Calculations on a KTe(11-20) slab (No. 194) (13.9 Å slab) with r2SCAN+rVV10 yield an ionization energy of 3.95 eV. Calculations on substitutional Cr on the Mn site (Cr_Mn) in Heusler Co2MnGa (site fraction 1/8) with DFT-PBEsol yield a N(E) within ~0.4 eV of EF of 0.733 states/eV per atom, a spin polarisation of the electronic states near the Fermi level of 63.36 %, a net magnetic moment of the simulation cell (spin only) of 31.5 μ_B and a maximum local spin moment of 2.682 μ_B. In experiments on TiNbCN (alloy, Fm-3m), the Young's modulus is 460 GPa (sound velocity). With SevenNet-0 (machine-learned potential), we obtain for TiNbCN (No. 109) a Voigt–Reuss–Hill shear modulus of 137.2 GPa, an isotropic Young's modulus in the Voigt–Reuss–Hill (VRH) scheme of 353.0 GPa, a C11 of 586.9 GPa, a C12 of 136.3 GPa, a C13 of 125.8 GPa and a C33 of 535.0 GPa. With DFT-PBEsol, we obtain for a Nb3Ru4Al(110) slab (No. 123) (4.3 Å slab) a theoretical VBM–CBM gap of 0.00 eV. Calculations on neutral antisite Al on the Ti sublattice (Al_Ti) in TiNiAl2 (No. 156) (cell size N_atoms = 36) with DFT-r2SCAN yield a N(E) within ~0.4 eV of EF of 0.589 states/eV per atom. Calculations on a Ba2CoN2(010) slab (No. 12) (11.2 Å slab) with DFT-PBEsol yield a mean nearest-neighbour (NN) spacing of 2.113 angstrom, a slab thickness between the outermost nuclei of 8.496 angstrom and a minimum nearest-neighbour distance of 1.784 angstrom. Calculations on a neutral Ge vacancy (4-fold site) in SrRhGe3 (I4mm) (25-atom cell) with DFT-r2SCAN yield a N(E) within ~0.4 eV of EF of 0.409 states/eV per atom. With r2SCAN+rVV10, we obtain for the neutral Ag vacancy (V_Ag) (next to 10 Ag and 2 Pd) in PdAg8 (No. 139) (cell size N_atoms = 27) a N(E) within ~0.4 eV of EF of 0.242 states/eV per atom. With DFT (LDA), we obtain for an Ag2CrGaF8(010) slab (No. 65) (7.6 Å slab) a magnetization M of 0.25 Bohr magnetons per atom. With DFT (LDA), we obtain for BaSF (No. 12) (remark: doubtful: it includes the strain energy of another functional's geometry) a ΔHf of -2.83 eV atom⁻¹. With r2SCAN+D3(BJ), we obtain for Sr2Rh (No. 225) a ΔHf of -0.10 eV atom⁻¹. With DFT-HSE06, we obtain for a Mg2HfPt3(10-10) slab (No. 164) (7.9 Å slab) a work function of 3.81 eV.